Simulation summary

Compound & Symmetry & System & Method & Result & measured \\
\hline
RbYO2 & R-3m & temperature: 300 & Boltzmann equation in r2SCAN & average lattice thermal conductivity at 300 K (r2SCAN) 7.7 W m⁻¹ K⁻¹; lowest directional κ$_L$ at 300 K (r2SCAN, phonon BTE) 4.80 W m⁻¹ K⁻¹; ratio of largest to smallest principal lattice thermal conductivity at 300 K from the phonon Boltzmann equation at the r²SCAN level 1.92; mean relative phonon linewidth at 300 K (BTE, r2SCAN) 1.7 %; fractional contribution of intermode tunnelling to κ$_{ph}$ at T = 300 K from the phonon Boltzmann equation in r2SCAN 2 % & - \\
zincospiroffite (Zn$_2$Te$_3$O$_8$) & - & temperature: 300 & Boltzmann equation in r2SCAN & average lattice thermal conductivity at 300 K (r2SCAN) 1.89 W m⁻¹ K⁻¹; lowest directional κ$_L$ at 300 K (r2SCAN, phonon BTE) 1.61 W m⁻¹ K⁻¹; ratio of largest to smallest principal lattice thermal conductivity at 300 K from the phonon Boltzmann equation at the r²SCAN level 1.50; mean relative phonon linewidth at 300 K (BTE, r2SCAN) 3.5 %; fractional contribution of intermode tunnelling to κ$_{ph}$ at T = 300 K from the phonon Boltzmann equation in r2SCAN 23 % & - \\
Ra$_2$DyBiO$_6$ & Fm$\bar{3}$m & temperature: 300 & Boltzmann equation in r2SCAN & average lattice thermal conductivity at 300 K (r2SCAN) 4.1 W m⁻¹ K⁻¹; lowest directional κ$_L$ at 300 K (r2SCAN, phonon BTE) 4.10 W m⁻¹ K⁻¹; ratio of largest to smallest principal lattice thermal conductivity at 300 K from the phonon Boltzmann equation at the r²SCAN level 1.00; average frequency-normalised phonon broadening at 300 K at the r2SCAN level 2.7 %; fractional contribution of intermode tunnelling to κ$_{ph}$ at T = 300 K from the phonon Boltzmann equation in r2SCAN 7 % & - \\
LaAlO3 & Imma & temperature: 300 & Boltzmann equation in r2SCAN & average lattice thermal conductivity at 300 K (r2SCAN) 10.6 W m⁻¹ K⁻¹ & LaAlO3 (R-3c): thermal conductivity 11.5 W/(m K) (295 K, dc heated bar) \\
PdF2-type zinc fluoride & - & temperature: 300 & Boltzmann equation in r2SCAN & average lattice thermal conductivity at 300 K (r2SCAN) 4.71 W m⁻¹ K⁻¹ & - \\
TiPN$_3$ & Cc & temperature: 300 & Boltzmann equation in r2SCAN & average lattice thermal conductivity at 300 K (r2SCAN) 23.3 W m⁻¹ K⁻¹; lowest directional κ$_L$ at 300 K (r2SCAN, phonon BTE) 17.27 W m⁻¹ K⁻¹; ratio of largest to smallest principal lattice thermal conductivity at 300 K from the phonon Boltzmann equation at the r²SCAN level 1.87; mean relative phonon linewidth at 300 K (BTE, r2SCAN) 0.8 %; fractional contribution of intermode tunnelling to κ$_{ph}$ at T = 300 K from the phonon Boltzmann equation in r2SCAN 1 % & - \\
LiRaF$_3$ & Pm$\bar{3}$m & temperature: 300 & Boltzmann equation in r2SCAN & average lattice thermal conductivity at 300 K (r2SCAN) 2.64 W m⁻¹ K⁻¹ & - \\
ThAgAsO & P4/nmm & temperature: 300 & Boltzmann equation in r2SCAN & average lattice thermal conductivity at 300 K (r2SCAN) 3.85 W m⁻¹ K⁻¹ & - \\